CHGNet 0.3.0+D3(BJ) (machine-learned potential) run on monoclinic strontium dialuminate in C2/c finished: cell volume per atom = 13.2 Å³ per atom [experiment: volume = 13.03 Å³/atom (diffraction)]
LDA run on HfRuRhGa in F-43m finished: cell volume per atom = 14.6 Å³ per atom